TiSi5C6 in P3m1 by PET-OMat-S (machine-learned potential) -> lowest optical phonon frequency at Γ (imaginary shown as negative) 96.91 cm^-1, orientation-averaged phonon thermal conductivity at 300 K 119.9 W/mK, lattice contribution to the thermal conductivity normal to the c axis at 300 K 160.2 W/mK, lattice thermal conductivity κ_L along c at 300 K 39.32 W/mK, mean κ_lat of the monoisotopic crystal at T = 300 K 134.1 W/mK
potassium rhodium selenide KRhSe2 in R3m, +3% biaxial strain in the (0001) plane, other dimensions held by rev-vdW-DF2 -> lowest optical phonon frequency at Γ (imaginary shown as negative) 90.78 cm^-1
lanthanum tantalum oxide LaTaO4 in Cmc2_1, -1% uniaxial strain along [010] by DFT-r2SCAN -> lowest optical phonon frequency at Γ (imaginary shown as negative) 54.03 cm^-1, direction-averaged optical dielectric constant 4.700, orientationally averaged refractive index in the long-wavelength limit 2.168; vs observed: unstrained LaTaO4 (monoclinic P21/c): electronic permittivity 4.63 (ceramic, 300 K, infrared reflectivity fit)
TiSnS2Te2 in P3m1, on the lattice of ZrSnS2Te2 by rVV10 -> lowest optical phonon frequency at Γ (imaginary shown as negative) 17.67 cm^-1
Hg5ZnSe2Te4 in P3m1 by PET-OMAD-S (machine-learned potential) -> lowest optical phonon frequency at Γ (imaginary shown as negative) 13.21 cm^-1
lead tin sulfide Pb5SnS6 in P-3m1 by DFT-r2SCAN -> lowest optical phonon frequency at Γ (imaginary shown as negative) -38.24 cm^-1
PbSi3Ge4 in R3m, -1.5% biaxial strain in the (0001) plane by PET-MAD-S 1.6 (machine-learned potential) -> lowest optical phonon frequency at Γ (imaginary shown as negative) 34.64 cm^-1
SrCr2C2 in I4/mmm by DFT-HSE06 -> lowest optical phonon frequency at Γ (imaginary shown as negative) 73.10 cm^-1
Rh2ZnAl in P4/mmm by DFT-HSE06 -> lowest optical phonon frequency at Γ (imaginary shown as negative) 140.6 cm^-1
silver zinc aluminum sulfide AgZn2AlS4 in I-42m by DFT-r2SCAN -> lowest optical phonon frequency at Γ (imaginary shown as negative) 58.34 cm^-1, direction-averaged optical dielectric constant 5.407, orientationally averaged refractive index in the long-wavelength limit 2.325, n_e − n_o -0.031
nickel indium nitride Ni3InN in Pm-3m by MACE-MPA-0 (machine-learned potential) -> lowest optical phonon frequency at Γ (imaginary shown as negative) 103.3 cm^-1
SnPbGe4S2Te4 in Cm, +1.5% biaxial strain in the (001) plane by DFT-r2SCAN -> lowest optical phonon frequency at Γ (imaginary shown as negative) 37.43 cm^-1